DFT (PBE) gives V11CoB8 (P2/m) a max. atomic spin moment ms of 1.230 μB.
Experiment gives unstrained PVO4 (Cmcm) an ordered moment of 0.8 μB (for V, 2 K, neutron powder diffraction). PW91 gives orthorhombic PVO4 (Cmcm) (ε_[100] = -1.2%, uniaxial) (remark: not the ground state) a max. atomic spin moment ms of 1.909 μB.
DFT-LDA predicts that a two-dimensional (2D) nanosheet of CeTe3 has a max. atomic spin moment ms of 0.649 μB.
DFT (PBE) gives MnNb2O6 (P42/mnm) (ε_[110] = +1.6%, uniaxial) a max. atomic spin moment ms of 4.579 μB.
r2SCAN meta-GGA predicts that Ti3VO8 (Cm) ((001) plane strained biaxially by -3%) has a max. atomic spin moment ms of 0.953 μB, a strain energy of 23.92 meV/atom and a ⟨σ∥⟩ (tension positive) of -10.31 GPa.
AM05 gives Li2CrO3 (C2/m) (remark: not the ground state) a max. atomic spin moment ms of 1.624 μB.
r2SCAN meta-GGA gives RbAg7Co2O6 (C2/m) a max. atomic spin moment ms of 2.490 μB.
r2SCAN meta-GGA predicts that Bi2SbFe3O9 (C2/m) has a max. atomic spin moment ms of 4.030 μB.